First-principles data

Sr2AsH (P4/mmm), -2% biaxial strain in the (001) plane by GGA-PBE -> lattice constant a 4.994 Å, lattice constant c 4.133 Å, density 4.046 g/cm³, mean distance to the nearest neighbour 2.683 Å, shortest distance from As to its first shell of neighbours 3.241 Å, longest distance from As to its first shell of neighbours 3.241 Å
ordered Ba0.5Sr0.5Ga4 (C2/m) by GGA-PBE -> lattice constant a 11.75 Å, lattice constant b 4.638 Å, lattice constant c 9.030 Å, density 5.719 g/cm³, mean distance to the nearest neighbour 2.800 Å, β of the conventional cell 112.5 °
HfSi3O8 (Fmm2), at 6 GPa by GGA-PBEsol -> lattice constant a 5.405 Å, lattice constant b 12.77 Å, lattice constant c 13.44 Å, density 2.799 g/cm³, mean distance to the nearest neighbour 1.619 Å, shortest distance from Si to its first shell of neighbours 1.590 Å
Hf2Ti3N5 (R-3m), +2.4% uniaxial strain along [0001] by GGA-PBEsol -> lattice constant a 3.046 Å, lattice constant c 38.27 Å, density 9.245 g/cm³, mean distance to the nearest neighbour 2.164 Å, shortest distance from Hf to its first shell of neighbours 2.214 Å, longest distance from Hf to its first shell of neighbours 2.229 Å
In3Ga (Cmmm) by r²SCAN -> lattice constant a 6.301 Å, lattice constant b 9.585 Å, lattice constant c 3.223 Å, density 7.067 g/cm³, mean distance to the nearest neighbour 3.150 Å, shortest distance from In to its first shell of neighbours 3.150 Å
ordered Cd0.5Zn0.5S (P63mc) by GGA-PBE -> lattice constant a 4.013 Å, lattice constant c 13.25 Å, density 4.349 g/cm³, mean distance to the nearest neighbour 2.411 Å
AuInSn (Amm2), -1% uniaxial strain along [001] by r²SCAN -> lattice constant a 4.739 Å, lattice constant b 9.314 Å, lattice constant c 13.26 Å, density 9.772 g/cm³, mean distance to the nearest neighbour 2.849 Å, shortest distance from Au to its first shell of neighbours 2.835 Å
ordered CdS0.625Se0.375 (Pm) by LDA -> lattice constant a 6.766 Å, lattice constant b 4.149 Å, lattice constant c 14.38 Å, density 5.333 g/cm³, mean distance to the nearest neighbour 2.519 Å, β of the conventional cell 90.01 °
CuPt-ordered In0.5Ga0.5Sb, -2.4% biaxial strain in the (0001) plane by GGA-PBE -> lattice constant a 4.437 Å, lattice constant c 22.58 Å, density 5.538 g/cm³, mean distance to the nearest neighbour 2.717 Å, shortest distance from Sb to its first shell of neighbours 2.685 Å, longest distance from Sb to its first shell of neighbours 2.860 Å
Al4HfZrC5 (R3m) by r²SCAN -> lattice constant a 3.328 Å, lattice constant c 40.89 Å, density 5.561 g/cm³, mean distance to the nearest neighbour 2.082 Å, shortest distance from Hf to its first shell of neighbours 2.330 Å, longest distance from Hf to its first shell of neighbours 2.359 Å
SrRuO3 (SRO) (I4/mcm), -0.5% biaxial strain in the (001) plane by GGA-PBEsol -> lattice constant a 5.454 Å, lattice constant c 7.938 Å, density 6.657 g/cm³, mean distance to the nearest neighbour 2.080 Å, shortest distance from O to its first shell of neighbours 1.964 Å, longest distance from O to its first shell of neighbours 1.985 Å [measured: unstrained SrRuO3 (orthorhombic, Pnma): density = 6.484 g/cm³]
Li5PCl2 (R-3m), at 6 GPa by GGA-PBEsol -> lattice constant a 3.909 Å, lattice constant c 26.79 Å, density 1.919 g/cm³, mean distance to the nearest neighbour 2.360 Å, mean distance from the P site to its 8 nearest neighbours 2.301 Å
Cu2NiSn (Pmmn), +1.5% biaxial strain in the (001) plane by GGA-PBEsol -> lattice constant a 4.337 Å, lattice constant b 5.311 Å, lattice constant c 4.669 Å, density 9.404 g/cm³, mean distance to the nearest neighbour 2.595 Å, shortest distance from Ni to its first shell of neighbours 2.598 Å
Ru2Rh3Co3 (P3m1) by GGA-PBEsol -> lattice constant a 2.635 Å, lattice constant c 16.65 Å, density 11.40 g/cm³, mean distance to the nearest neighbour 2.555 Å, shortest distance from Co to its first shell of neighbours 2.526 Å, longest distance from Co to its first shell of neighbours 2.635 Å
SrCr2Ga2O7 (C2/c) by PBE+U -> lattice constant a 13.73 Å, lattice constant b 9.959 Å, lattice constant c 5.471 Å, β of the conventional cell 109.9 °
Au3Ag2In2Sn3 (Pm), at 3 GPa by r²SCAN -> lattice constant a 5.743 Å, lattice constant b 4.005 Å, lattice constant c 9.932 Å, density 10.61 g/cm³, mean distance to the nearest neighbour 2.832 Å, shortest distance from Sn to its first shell of neighbours 2.769 Å
double perovskite BYNO, -1.5% uniaxial strain along [111] by GGA-PBEsol -> lattice constant a 8.393 Å, density 6.208 g/cm³, mean distance to the nearest neighbour 2.196 Å, shortest distance from O to its first shell of neighbours 1.985 Å, longest distance from O to its first shell of neighbours 2.212 Å, mean transverse strain 0.462 % [measured: unstrained Ba2YNbO6 (Fm-3m): a = 8.432 Å (diffraction); unstrained Ba2YNbO6 (Fm-3m): density = 6.11 g/cm³]
β-antimony(III) telluride, at 1 GPa by PBE+D3(BJ) -> lattice constant a 15.04 Å, lattice constant b 4.217 Å, lattice constant c 9.473 Å, density 6.943 g/cm³, mean distance to the nearest neighbour 2.894 Å, shortest distance from Sb to its first shell of neighbours 2.885 Å [measured: Sb2Te3 (tetradymite, R-3m) at ambient pressure: density = 6.44 g/cm³]
MgGeNP (P3m1), -1% uniaxial strain along [11-20] by GGA-PBEsol -> lattice constant a 3.556 Å, lattice constant c 6.114 Å, density 3.543 g/cm³, mean distance to the nearest neighbour 2.014 Å, shortest distance from P to its first shell of neighbours 2.327 Å, longest distance from P to its first shell of neighbours 2.334 Å
K2Fe2V4O13 (C2/m) by PBE+U -> lattice constant a 15.64 Å, lattice constant b 3.857 Å, lattice constant c 9.140 Å, β of the conventional cell 99.40 °
AuInSn3 (Cc), -0.5% biaxial strain in the (100) plane by GGA-PBE -> lattice constant a 12.29 Å, lattice constant b 6.688 Å, lattice constant c 6.361 Å, density 8.483 g/cm³, mean distance to the nearest neighbour 2.900 Å, shortest distance from Au to its first shell of neighbours 2.892 Å
wurtzite CdO (P63mc) by GGA-PBEsol -> lattice constant a 3.638 Å, lattice constant c 5.687 Å, density 6.543 g/cm³, mean distance to the nearest neighbour 2.192 Å, shortest distance from Cd to its first shell of neighbours 2.192 Å, longest distance from Cd to its first shell of neighbours 2.215 Å [measured: CdO (Fm-3m): density = 8.15 g/cm³ (293 K, crystalline)]
FeCoAs2 (Pmn21), +2.4% biaxial strain in the (001) plane by GGA-PBEsol -> lattice constant a 3.480 Å, lattice constant b 5.321 Å, lattice constant c 5.684 Å, density 8.349 g/cm³, mean distance to the nearest neighbour 2.300 Å, shortest distance from Fe to its first shell of neighbours 2.303 Å
Sr2SbTaO6 (P4/mmm), at 8 GPa by GGA-PBE -> lattice constant a 4.114 Å, lattice constant c 8.267 Å, density 6.813 g/cm³, mean distance to the nearest neighbour 2.189 Å, mean distance from the Sr site to its 12 nearest neighbours 2.915 Å
CoZnO2 (Cm), -1.5% biaxial strain in the (001) plane by GGA-PBEsol -> lattice constant a 5.387 Å, lattice constant b 3.135 Å, lattice constant c 5.614 Å, density 5.771 g/cm³, mean distance to the nearest neighbour 1.918 Å, shortest distance from O to its first shell of neighbours 1.895 Å
ZnAl2ZrN4 (Pm) by GGA-PBEsol -> lattice constant a 5.300 Å, lattice constant b 3.279 Å, lattice constant c 5.499 Å, density 4.633 g/cm³, mean distance to the nearest neighbour 1.924 Å, β of the conventional cell 90.49 °
γ′-Fe4C (Pm-3m), +1.5% uniaxial strain along [111] by GGA-PBE -> lattice constant a 3.784 Å, density 7.215 g/cm³, mean distance to the nearest neighbour 2.045 Å, shortest distance from C to its first shell of neighbours 1.892 Å, longest distance from C to its first shell of neighbours 1.892 Å, mean transverse strain -0.629 %
Sc4Co7Ge6 (Im-3m), -0.8% uniaxial strain along [111] by LDA -> lattice constant a 7.650 Å, density 7.628 g/cm³, mean distance to the nearest neighbour 2.449 Å, shortest distance from Ge to its first shell of neighbours 2.367 Å, longest distance from Ge to its first shell of neighbours 2.419 Å, mean transverse strain 0.187 % [measured: unstrained Sc4Co7Ge6 (U4Re7Si6 type, Im-3m): a = 7.85 Å]
AlBN2 (Amm2) by PBE+D3(BJ) -> lattice constant a 5.994 Å, lattice constant b 2.768 Å, lattice constant c 15.03 Å, density 2.629 g/cm³, mean distance to the nearest neighbour 1.563 Å
GePb3C3Sn (Pmm2) by r²SCAN -> lattice constant a 3.788 Å, lattice constant b 7.923 Å, lattice constant c 5.522 Å, density 8.506 g/cm³, mean distance to the nearest neighbour 2.330 Å, shortest distance from Sn to its first shell of neighbours 2.238 Å
Cr4GaAlC2 (P-6m2), -0.5% biaxial strain in the (0001) plane by GGA-PBE -> lattice constant a 2.838 Å, lattice constant c 12.66 Å, density 6.180 g/cm³, mean distance to the nearest neighbour 2.133 Å, shortest distance from Al to its first shell of neighbours 2.667 Å, longest distance from Al to its first shell of neighbours 2.838 Å
InFe3O6 (R3), +2% biaxial strain in the (0001) plane by GGA-PBEsol -> lattice constant a 5.238 Å, lattice constant c 13.55 Å, density 5.854 g/cm³, mean distance to the nearest neighbour 1.967 Å, shortest distance from O to its first shell of neighbours 1.944 Å, longest distance from O to its first shell of neighbours 2.277 Å